Simulation summary

## Cr$_{8}$F$_{48}$ScTi$_{7}$ (space group #2)
r2SCAN+U results
volume: 12.7 Å³ per atom

## Fe$_{2}$MnSn$_{3}$ (space group #65), (221)-oriented surface
r2SCAN results
surface energy: 1.07 J/m²

## AgHC2O2 (space group P21/c)
r2SCAN+rVV10 results
bulk modulus: 38 GPa

## BiLiSn$_{3}$Te$_{5}$ (space group #160), (11$\bar{2}$0)-oriented surface
r2SCAN+rVV10 results
remark: a learned potential puts a cut that couldn't be used 0.16 J/m² lower
semilocal electron affinity: 4.04 eV
semilocal ionisation energy: 4.39 eV

## scheelite-type O$_{4}$PbW (space group #88)
r2SCAN results
surface energy of the lowest termination of (001): 0.36 J/m²

## B$_{10}$Ra$_{5}$Rh$_{14}$ (space group #69)
r2SCAN results
shear modulus: 80 GPa
Young's modulus: 206 GPa

## MnFe6Co5 (space group Cmmm)
r2SCAN results
net magnetic moment: 2.44 μB per atom

## K2AuAs (space group Cmcm)
r2SCAN results
bulk modulus: 23 GPa

## Bi$_{2}$CaZn (space group #139)
r2SCAN results
volume: 27.8 Å³ per atom

## Al$_{3}$IrNb$_{2}$ (space group #194)
r2SCAN results
net magnetic moment: 0.00 μB per atom

## Ca$_{3}$Ge$_{4}$Pd$_{4}$ (space group #71)
r2SCAN results
formation energy: -0.74 eV per atom

## Pb2Pa2O7 (space group P1)
r2SCAN results
volume: 17.4 Å³ per atom

## Nb$_{5}$Te$_{2}$ (space group #139)
rev-vdW-DF2 results
net magnetic moment: 0.00 μB per atom

## S$_{2}$Tb$_{2}$Te (space group #71), (011)-oriented surface
r2SCAN+rVV10 results
remark: 4f levels left out
semilocal electron affinity: 3.74 eV
semilocal ionisation energy: 5.81 eV

## ZrTaRu2 (space group P4/mmm), (001) surface
r2SCAN results
work function: 2.47 eV

## Br$_{6}$Cs$_{2}$RbY (space group #225), (331)-oriented surface
r2SCAN results
remark: perhaps lowered by a distortion
surface energy: 0.16 J/m²

## ordered Cd$_{0.2}$Zn$_{0.8}$O (space group #82)
HSE06+D3 results
volume: 12.4 Å³ per atom

## MgHg2Cd2Se5 (space group I-4m2), interstitial H
a hydrogen-like model (on r2SCAN+rVV10's band mass) results
remark: a hydrogen-like estimate
defect's deepest level, from the nearer band edge: 0.01 eV
defect's donor level, below the conduction-band bottom: 0.01 eV

## ZrSi2-type Ge$_{2}$Ti
r2SCAN results
volume: 16.1 Å³ per atom
experimental value: Ge2Ti (Fddd): volume = 15.97 Å³/atom (diffraction)

## GaO$_{9}$V$_{3}$ (space group #15)
r2SCAN results
net magnetic moment: 0.00 μB per atom

## C$_{5}$MgSc$_{8}$ (space group #12)
r2SCAN results
remark: the magnetic order is undecided
net magnetic moment: 0.09 μB per atom

## NTa$_{2}$Zr (space group #129)
PBEsol results
shear modulus: 86 GPa
Young's modulus: 227 GPa

## S$_{2}$Se$_{2}$VW (space group #187)
r2SCAN results
calculated least direct gap: 0.81 eV

## C$_{2}$I$_{9}$La$_{5}$ (space group #2)
r2SCAN+rVV10 results
bulk modulus: 22 GPa